Computed values

EAM (force field) predicts that tetragonal Co3PtNi2 [#141] (biaxially strained by +2.4% in the (001) plane) has an energy relative to the unstrained cell of 5.188 meV/atom and a mean in-plane stress, positive in tension of 2.771 GPa. r2SCAN meta-GGA predicts that tetragonal In3PBi2 [#123] has a calculated band gap of 0.00 eV. r²SCAN+D3(BJ)-ATM+SOC gives BaSr2Mg3O6 [C2] a hole mass (harmonic mean over directions) of 2.904 m_e. MACE-MPA-0 (machine-learned potential) predicts that orthorhombic SiBi3O7 [#20] has a lowest optical phonon at the zone centre (negative if imaginary) of -32.26 cm⁻¹. GGA-PBEsol predicts that tetragonal ordered Ta0.5Nb0.5 [#141] has a density of states within about 0.4 eV of the Fermi level of 1.377 states/eV per atom. MACE-MPA-0+D3(BJ) (machine-learned potential) gives GaS [R-3m] (at 2 GPa) a volume of 20.4 Å³/atom. In the lab, GaS (P63/mmc) at ambient pressure shows a volume of 21.57 Å³/atom (diffraction). GGA-PBEsol gives cubic NaBaTiBiO6 [#216] an energy of formation of -2.17 eV/atom. GGA-PBEsol predicts that monoclinic YSc2AlN4 [#8] (remark: doubtful: the gap is so narrow that the bands may be inverted) has a hole mass (harmonic mean over directions) of 0.472 m_e. PET-MAD-S 1.6 (machine-learned potential) gives trigonal In4Ga2P5As [#156] (under uniaxial strain of +4.5% in the [1-100] direction, other dimensions fixed) an energy relative to the unstrained cell of 16.48 meV/atom and a uniaxial stress, positive in tension of 4.735 GPa. DFT-LDA gives monoclinic Sr2ZrPbO6 [#14] (remark: doubtful: it includes the strain energy of another functional's geometry) an energy of formation of -3.04 eV/atom. GGA-PBEsol predicts that rhombohedral In3Al4As4P3 [#160] has a volume of 23.9 Å³/atom. HSE06 hybrid DFT predicts that Mg2GeO4 [I-42d] (+3% biaxial strain in the (001) plane) has a calculated smallest direct gap of 5.040 eV, an energy relative to the unstrained cell of 9.471 meV/atom and a mean in-plane stress, positive in tension of 4.333 GPa. In the lab, Mg2GeO4 (spinel, Fd-3m) shows an optical gap of 5.1 eV (film, spectroscopic ellipsometry).